First-principles data

monoclinic CrGa4 in C2/m, #12, +2% (001) biaxial strain, out-of-plane dimension fixed
functional: DFT-PBEsol
magnetization M: 0.00 μ_B/atom

wolframite nickel tungstate, uniaxially strained by -1.2% along [001]
functional: DFT (r2SCAN)
atomic volume: 10.6 Å^3/atom
experimental value: unstrained NiWO4 (P2/c): volume = 10.65 Å³/atom (diffraction)

hexagonal Ga2SbCl in P-6m2, #187, 2 GPa
functional: rev-vdW-DF2
atomic volume: 25.3 Å^3/atom

InAlO3 in Cm
functional: DFT-PBEsol
remark: doubtful
directionally averaged hole effective mass (harmonic mean): 3.070 m0

monoclinic MnFe2Co in P2/m, #10, ε_biax = +1% in the (001) plane
functional: DFT-PBE
cell parameter a: 2.484 Å
cell parameter along the b axis: 4.041 Å
length of lattice vector c: 4.662 Å
theoretical density: 8.125 g/cm3
average nearest-neighbour interatomic distance: 2.434 Å
minimum first-shell distance around Fe: 2.425 Å

tetragonal Pb3ZrNb2O9 in P4mm, #99, +1.6% uniaxial deformation along [001], cell otherwise fixed
functional: DFT-PBEsol
DOS within ~0.4 eV of EF: 0.293 states/eV per atom
strain energy Es: 2.832 meV atom⁻¹
uniaxial tensile stress (negative in compression): 3.988 GPa

gallium selenide, atomically thin sheet, uniaxial strain of -0.8% parallel to the shortest primitive vector
functional: DFT-PBEsol
minimum optical phonon frequency ω_min at the Γ point (imaginary modes negative): 53.31 cm-1

monoclinic In2Ga3AlN6 in Cm, #8, +1.5% (100) biaxial strain, out-of-plane dimension fixed
functional: DFT-PBEsol
electron effective mass m*: 0.09 m0

hexagonal ordered AlSe0.5S0.5 in P-6m2, #187
functional: HSE06@PBE
calculated band-gap energy: 1.94 eV

trigonal In2GaAs3 in P3m1, #156
functional: PBE+D3(BJ)
ΔHf: -0.20 eV per atom

ScPb2NbO6 in Pmm2
functional: DFT (LDA)
minimum optical phonon frequency ω_min at the Γ point (imaginary modes negative): -89.00 cm-1

trigonal SnCSi2O8 in P3m1, #156
functional: DFT-PBEsol
atomic volume: 17.5 Å^3/atom

rhombohedral LuAP in R3c, #161
functional: MACE-MPA-0 (machine-learned potential)
atomic volume: 10.2 Å^3/atom

GeSn3Si2N8 in C2
functional: SevenNet-l3i5 (machine-learned potential)
bulk elastic modulus: 150 GPa

orthorhombic Sr4BiSb in Cmmm, #65
functional: revTPSS
remark: doubtful: it includes the strain energy of another functional's geometry
ΔHf: -0.87 eV per atom

rhombohedral Mg6ZnO7 in R-3m, #166, uniaxially strained by -1% along [11-20]
functional: HSE06+D4
calculated band-gap energy: 5.41 eV

WMoSTe2Se in Pmn21, +3.6% biaxial strain in the (010) plane
functional: MACE-MPA-0+D3(BJ) (machine-learned potential)
atomic volume: 22.9 Å^3/atom

LuBiAl2O6 in Fm-3m
functional: PW91
electron effective mass m*: 0.25 m0

hexagonal CuCd4As3 in P-6m2, #187
functional: DFT-PBEsol
DOS within ~0.2 eV of EF: 0.325 states/eV per atom

monoclinic manganese chloride in C2/m, #12, uniaxially strained by +1% along [100]
functional: rev-vdW-DF2
atomic volume: 22.2 Å^3/atom

monoclinic Ni3Ag2CuSn2 in Pm, #6, ε_biax = +1.5% in the (010) plane
functional: DFT-PBEsol
DOS within ~0.2 eV of EF: 0.485 states/eV per atom
strain energy Es: 3.575 meV atom⁻¹
average in-plane stress (tensile positive): 2.698 GPa

rhombohedral LaYAl2O6 in R32, #155, uniaxially strained by +2.4% along [11-20]
functional: r²SCAN+D3(BJ)
uniaxial tensile stress (negative in compression): 7.696 GPa

tetragonal In2GaSb3 in I-4m2, #119
functional: DFT-PBEsol
remark: without LO-TO splitting
highest phonon wavenumber at q = 0 (without LO–TO splitting): 198 cm-1

rhombohedral ordered AlP0.5As0.5 in R3m, #160, -3.6% (11-20) biaxial strain, out-of-plane dimension fixed
functional: DFT-PBEsol
average nearest-neighbour interatomic distance: 2.329 Å
minimum first-shell distance around As: 2.370 Å
distance from arsenic to the furthest atom in its first coordination sphere: 2.388 Å

hexagonal tantalum carbide in P-6m2, #187, using the TaN cell parameters
functional: DFT-PBE
DOS within ~0.2 eV of EF: 0.752 states/eV per atom
avg. Fermi velocity vF: 4.016 10⁵ m/s

tetragonal zirconium silicon selenide in P4/nmm, #129
functional: PET-MAD-S 1.6+D3(BJ) (machine-learned potential)
bulk elastic modulus: 93 GPa
experimental value: bulk modulus = 80 GPa (tetragonal P4/nmm, 298 K, Birch-Murnaghan fit, B0' = 16, high-pressure synchrotron XRD)

orthorhombic WMo2ReS8 in Pmm2, #25, uniaxially strained by +3% along [100]
functional: revPBE
DOS within ~0.4 eV of EF: 0.272 states/eV per atom

orthorhombic Re3B in Cmcm, #63, uniaxially strained by -0.5% along [100]
functional: DFT-PBEsol
cell parameter a: 2.868 Å
cell parameter along the b axis: 9.353 Å
length of lattice vector c: 7.291 Å
theoretical density: 19.34 g/cm3
average nearest-neighbour interatomic distance: 2.220 Å
minimum first-shell distance around B: 2.207 Å
experimental value: Re3B (Cmcm): a = 2.89, b = 9.313, c = 7.258 Å (diffraction, on the paper's own axes); unstrained Re3B (Cmcm): density = 19.4 g/cm³

cubic manganese telluride in Fm-3m, #225
functional: DFT-PBE
DOS at the Fermi level: 0.652 states/eV per atom
avg. Fermi velocity vF: 5.148 10⁵ m/s
near-EF spin polarization: -22.88 %
Hill-averaged shear modulus GH: 28.46 GPa
E_Hill: 69.49 GPa
single-crystal elastic constant C11: 96.21 GPa
experimental value: MnTe (F-43m): Young's modulus = 34 GPa (film, nanoindentation on the)

trigonal ordered Hg0.5Zn0.5O in P3m1, #156, using the CdZnO2 cell parameters
functional: PBE+D3(BJ)
calculated band-gap energy: 0.00 eV

hexagonal MnPtGa, spin-polarized, FM
functional: DFT (r2SCAN)
atomic volume: 15.1 Å^3/atom
experimental value: MnPtGa (P63/mmc): volume = 15.08 Å³/atom (diffraction)

trigonal ordered In0.5Ga0.5P in P3m1, #156, ε_biax = -2.25% in the (10-10) plane
functional: MACE-MPA-0 (machine-learned potential)
atomic volume: 23.2 Å^3/atom